TaTiSi2 [Cmmm] | LDA | lattice constant a 3.511 Å | lattice constant b 4.452 Å | lattice constant c 7.444 Å | density 8.135 g/cm³ | mean distance to the nearest neighbour 2.539 Å | shortest distance from Si to its first shell of neighbours 2.519 Å
SrCa2F6 [P-3m1], (0001) biaxial strain, ε_∥ = -3.6%, ε_⊥ = 0 | PBEsol | mean distance to the nearest neighbour 2.314 Å | shortest distance from F to its first shell of neighbours 2.297 Å | longest distance from F to its first shell of neighbours 2.679 Å
YFeO3 [Pm-3m] | HSE03 | magnetic moment 1.00 μB/atom
rutile titanium(IV) oxide, biaxial ε_∥ = +2.4%, (100) plane | PBEsol | volume 10.5 Å³/atom [experimental value: unstrained TiO2 (P42/mnm): volume 10.39 Å³/atom (diffraction)]
TaNb5N6 [Pmm2] | PBEsol | formation energy -1.38 eV/atom
Sn2Si3Ge5 [Imm2], +1.5% uniaxial strain along [010] | GFN1-xTB (tight binding) | energy relative to the unstrained cell 1.524 meV/atom | uniaxial stress, positive in tension 1.303 GPa
CoCu2 [P-3m1] | PBEsol | lowest optical phonon at the zone centre (negative if imaginary) 105.4 cm⁻¹
wurtzite ZnO [P63mc], -1.2% uniaxial strain along [0001] | CHGNet 0.3.0 (machine-learned potential) | lowest optical phonon at the zone centre (negative if imaginary) 99.00 cm⁻¹
SnSb2S2Te2, 2D sheet, in-plane ε_xx = ε_yy = +0.5% | HSE06@PBE (remark: doubtful) | ionization potential 4.76 eV
HfSnS2Se2, sheet, +2% uniaxial strain in its plane, at right angles to a shortest lattice vector | r²SCAN | energy relative to the unstrained cell 2.662 meV/atom | uniaxial stress, positive in tension 1.054 N/m
NiClI [R3m] | PET-OMat-S+D3(BJ) (machine-learned potential) (remark: without LO-TO splitting) | highest zone-center phonon 238 cm-1
Ag3Cu3Sb2 [Pmm2] | LDA | lattice constant a 4.246 Å | lattice constant b 5.656 Å | lattice constant c 5.450 Å | density 9.614 g/cm³ | mean distance to the nearest neighbour 2.662 Å
Mg3CdZn2O6 [Cm], biaxial ε_∥ = +2%, (001) plane | PBEsol | electron effective mass 0.23 m_e
Ni3Al2 [P4/mmm] | PBEsol | volume 11.4 Å³/atom
SiGe [P3m1] | HSE06 | calculated smallest direct gap 1.381 eV
Al4PAs3 [Cm] | GFN1-xTB (tight binding) | volume 21.5 Å³/atom
InS (indium(II) sulfide) [C2/m] | PBE (remark: doubtful: it includes the strain energy of another functional's geometry) | energy relative to the P63/mmc structure 31.73 meV/atom
demicheleite-(Br) (BiSBr) [Pnma] | HSE06@PBE | calculated band gap 2.57 eV [experimental value: band gap 1.95 eV (experimental value quoted from Springer Materials)]
In (indium metal) [Pm-3m] | LDA | density of states within about 0.2 eV of the Fermi level 0.513 states/eV per atom
Hf2TaNbN4 [P-6m2] | r²SCAN | formation energy -1.60 eV/atom
GeSb2Te4 (GST-124), 2D sheet, uniaxial strain of -0.5% in the sheet plane, transverse to the shortest primitive vector | rSCAN | energy relative to the unstrained cell 0.127 meV/atom | uniaxial stress, positive in tension -0.428 N/m
MoRu3 [P-6m2], +1.5% uniaxial strain along [11-20] | rev-vdW-DF2 | density of states within about 0.2 eV of the Fermi level 0.962 states/eV per atom | mean Fermi velocity 4.718 10⁵ m/s
α-plumbous oxide [P4/nmm] | LDA | volume 18.9 Å³/atom [experimental value: volume 19.84 Å³/atom (diffraction)]
Cr2Ru2Al3B2 [P4/mmm] | PBE | largest spin moment on one atom 1.590 μB